Computed values

At the r²SCAN level, rhombohedral ordered Sr0.5Ca0.5S0.5Se0.5 [R3m, #160] (remark: without LO-TO splitting) shows a highest zone-center phonon of 235 cm-1. At the r2SCAN+D4 level, trigonal Ca2SF2 [P-3m1, #164] (+4.5% shear strain between [0001] and [1-100]) (remark: without LO-TO splitting) shows a highest zone-center phonon of 338 cm-1. According to PET-OMAD-S (machine-learned potential), Pb3Zn2SeTe4 [R3m] (on the lattice of Hg3Zn2SeTe4) (remark: without LO-TO splitting) has a highest zone-center phonon of 179 cm-1. At the GGA-PBEsol level, rhombohedral ordered KBa0.5Sr0.5I3 [R3, #146] (-1.5% biaxial strain in the (0001) plane, other dimensions held) (remark: without LO-TO splitting) shows a highest zone-center phonon of 125 cm-1. At the DFT-LDA level, Si5GeSn4 [I-4m2] (at 4 GPa) (remark: without LO-TO splitting) shows a highest zone-center phonon of 392 cm-1. According to MACE-MPA-0 (machine-learned potential), monoclinic Sr2ThAg2S5 [C2/m, #12] (remark: without LO-TO splitting) has a highest zone-center phonon of 272 cm-1. According to rVV10, hexagonal TiWS2Te2 [P-6m2, #187] (+1% uniaxial strain along [11-20]) (remark: without LO-TO splitting) has a highest zone-center phonon of 341 cm-1. According to GGA-PBEsol, tetragonal Ga3AsBi2 [I-4m2, #119] (remark: without LO-TO splitting) has a highest zone-center phonon of 221 cm-1. According to GGA-PBEsol, trigonal Co2Sn3 [P-3m1, #164] (remark: without LO-TO splitting) has a highest zone-center phonon of 226 cm-1. According to GGA-PBEsol, tetragonal CuZnHgBSe4 [I-4, #82] (remark: without LO-TO splitting) has a highest zone-center phonon of 573 cm-1. According to CHGNet 0.3.0 (machine-learned potential), rhombohedral FeNiO3 [R-3, #148] (remark: without LO-TO splitting) has a highest zone-center phonon of 446 cm-1. According to r2SCAN+D3(BJ), monoclinic MgCd2Cl6 [C2/m, #12] (remark: without LO-TO splitting) has a highest zone-center phonon of 302 cm-1. According to r²SCAN, monoclinic LaNbO4 (lanthanum niobate) [P2/c, #13] (remark: without LO-TO splitting) has a highest zone-center phonon of 788 cm-1. In the lab, LaNbO4 (monoclinic fergusonite, C2/c) shows a highest zone-centre phonon of 803.4 cm⁻¹ (powder, 300 K, Raman spectroscopy). According to SevenNet-0 (machine-learned potential), orthorhombic ordered GaAlSb1.5P3.5 [Imm2, #44] (remark: without LO-TO splitting) has a highest zone-center phonon of 377 cm-1. According to BLYP, cubic ordered Al0.75In0.25As [P-43m, #215] (at 1.5 GPa) (remark: without LO-TO splitting) has a highest zone-center phonon of 349 cm-1. According to HSE, tetragonal TaIrPdNi [I-4m2, #119] (remark: without LO-TO splitting) has a highest zone-center phonon of 217 cm-1. At the PET-OMat-S (machine-learned potential) level, orthorhombic HfAl5 [Cmmm, #65] (-1% uniaxial strain along [001]) (remark: without LO-TO splitting) shows a highest zone-center phonon of 307 cm-1. At the GGA-PBEsol level, rhombohedral ordered Hf0.5Zr0.5RhAs [R3m, #160] (remark: without LO-TO splitting) shows a highest zone-center phonon of 231 cm-1. According to GGA-PBEsol, hexagonal close-packed lutetium (+1% biaxial strain in the (11-20) plane) (remark: without LO-TO splitting) has a highest zone-center phonon of 122 cm-1. According to GGA-PBEsol, Lu3AgO6 [P-1] (remark: without LO-TO splitting) has a highest zone-center phonon of 618 cm-1. According to PET-OMAD-S (machine-learned potential), trigonal ordered CdPbS0.5Se1.5 [P3m1, #156] (remark: without LO-TO splitting) has a highest zone-center phonon of 217 cm-1. At the MACE-MPA-0 (machine-learned potential) level, HfNb3C2N2 [P3m1] (remark: without LO-TO splitting) shows a highest zone-center phonon of 452 cm-1. At the HSE level, rhombohedral Cs3TlF4 [R3m, #160] (-2% biaxial strain in the (0001) plane) (remark: without LO-TO splitting) shows a highest zone-center phonon of 199 cm-1. At the HSE06+D3 level, H2HgF4 [C2/m] (remark: doubtful: two programs disagree under rVV10; without LO-TO splitting) shows a highest zone-center phonon of 2656 cm-1. According to GGA-PBEsol, tetragonal RbSrBi [P4/nmm, #129] (remark: without LO-TO splitting) has a highest zone-center phonon of 129 cm-1. At the GGA-PBEsol level, SrZrAu2 [P4/mmm] (on the lattice of SrZrPd2) (remark: without LO-TO splitting) shows a highest zone-center phonon of 175 cm-1. At the GGA-PBEsol level, ZnNi2In [P4/mmm] (remark: without LO-TO splitting) shows a highest zone-center phonon of 241 cm-1. According to r2SCAN+rVV10, HgSnSe [Cmme] (+1% biaxial strain in the (001) plane) (remark: without LO-TO splitting) has a highest zone-center phonon of 150 cm-1. According to GGA-PBEsol, tetragonal WCu2Ni [I4/mmm, #139] (remark: without LO-TO splitting) has a highest zone-center phonon of 266 cm-1. At the GGA-PBEsol level, Y2SiS [R-3m] (remark: without LO-TO splitting) shows a highest zone-center phonon of 333 cm-1. At the r2SCAN+D3(BJ) level, ZrPt2S2Se4 [P3m1] (remark: without LO-TO splitting) shows a highest zone-center phonon of 325 cm-1. According to rVV10, rhombohedral SnGeIn2S5 [R3m, #160] (remark: without LO-TO splitting) has a highest zone-center phonon of 287 cm-1.